First-principles data

crystal & space group & case & theory & calculated minimum direct band gap [eV] & experiment \\
\hline
AlGaO$_3$ & R$\bar{3}$, No. 148 & - & DFT-LDA & 4.122 & AlGaO3 (alloy, R-3c): band gap 6.45 eV (film, XPS energy-loss onset) \\
La2GeBr2 & R-3m & sheet, 2 layers & BLYP+D3 & 0.511 & - \\